DFT results

CdHg4Se2Te3 (R3m) | DFT-LDA | ΔE_f -0.20 eV per atom
RuRh2Al4 (Cmmm) | PET-OMat-S (machine-learned potential) | bulk modulus B 157 GPa
CuBiS2 (Pnma) | GGA-PBEsol | frequency of the lowest Γ-point optical mode (negative values denote imaginary frequencies) 25.32 cm^-1 | Tr(κ_L)/3 at room temperature 2.702 W/m·K | lattice thermal conductivity (κ_xx + κ_yy + κ_zz)/3 at room temperature with one isotope per element 2.706 W/m·K; vs observed: thermal conductivity 0.5 W/(m K) (300 K)
In2AlPAs2 (Cm) | GGA-PBEsol | volume 25.4 Å^3/atom
Pd8Zn (I4/mmm) | PET-MAD-S 1.6 (machine-learned potential) | Hill shear modulus 41.19 GPa | Young's modulus (Voigt–Reuss–Hill average) 114.2 GPa | c11 242.8 GPa | c12 108.1 GPa | c13 154.2 GPa | c33 192.5 GPa
SrGa3Al4 (P4/mmm) | PET-OMat-S (machine-learned potential) | Hill shear modulus 27.71 GPa | Young's modulus (Voigt–Reuss–Hill average) 71.42 GPa | c11 81.83 GPa | c12 40.46 GPa | c13 42.59 GPa | c33 93.37 GPa
SrYZn2Ga2 (P-3m1) | HSE | ΔE_f -0.54 eV per atom
Au4Cu (I4/mmm) | PET-OMat-S (machine-learned potential) | Hill shear modulus 14.03 GPa | Young's modulus (Voigt–Reuss–Hill average) 40.66 GPa | c11 144.5 GPa | c12 123.5 GPa | c13 130.8 GPa | c33 141.7 GPa
VCoGe (F-43m) | LAK | ΔE_f -0.23 eV per atom
Na2Ba2BiSb (P-4m2) | HSE | volume 42.2 Å^3/atom
Mg4Te3Se (Amm2) | BEEF-vdW | volume 34.2 Å^3/atom
Sr2Pb4Sb3As (Cm) | GGA-PBEsol | Hill shear modulus 19.83 GPa | Young's modulus (Voigt–Reuss–Hill average) 49.86 GPa | Poisson's ratio (Voigt–Reuss–Hill average) 0.257 | polycrystalline P-wave velocity 2.874 km s⁻¹ | S-wave velocity of the polycrystalline material 1.644 km s⁻¹ | elastic Debye temperature θ_D 170.1 K
Hf3MoRu2 (P4/mmm) | r²SCAN | ρ(300 K) 13.7 micro-ohm cm
TlCl2Br (Cm) | rVV10 | bulk modulus B 14 GPa
Mn4RhAu3 (I4/mmm) | GGA-PBEsol (remark: not the ground state) | bulk modulus B 139 GPa
Ti2IrSi5 (C222) | GGA-PBEsol | frequency of the lowest Γ-point optical mode (negative values denote imaginary frequencies) 115.5 cm^-1 | electron-phonon coupling constant λ 0.913 | electron mean free path λ (300 K) 2.461 nm